Simulation summary

Fe3N (P6322) by PBEsol+SOC => D(E) averaged from about 0.2 eV below to about 0.2 eV above E<sub>F</sub> 0.796 states/eV per atom, largest atomic spin magnetic moment 2.071 Bohr magnetons, maximum absolute local orbital moment 0.044 Bohr magnetons [measured: ordered moment 2.2 μB (powder, for Fe, 4.2 K, time-of-flight neutron diffraction)]
V<sub>2</sub>Zn<sub>2</sub>C (R-3m, #166) by r2SCAN => D(E) averaged from about 0.2 eV below to about 0.2 eV above E<sub>F</sub> 0.552 states/eV per atom, free-carrier plasma energy averaged over all directions 2.834 eV, ab-plane unscreened plasma frequency 2.818 eV, intraband plasma frequency ω<sub>p</sub> (E ∥ c) 2.866 eV, ρ<sub>0λ</sub> averaged over transport directions 17.15 10⁻¹⁶ Ω m², resistivity–mean free path product in the basal plane 17.18 10⁻¹⁶ Ω m²
Li<sub>3</sub>Ta<sub>2</sub>BiO<sub>9</sub> (P-3m1, #164) by HSE06 => density 6.472 g cm⁻³, mean NN distance 2.030 angstrom, lattice parameter along the a axis 5.549 angstrom, c lattice constant 7.080 angstrom, average nearest-neighbor distance at the 12-coordinate Li site 2.755 angstrom
In<sub>2</sub>Ga<sub>2</sub>N<sub>3</sub>Sb (Amm2, #38) by PBEsol (remark: without LO-TO splitting) => maximum zone-center phonon frequency (no LO-TO splitting) 519 1/cm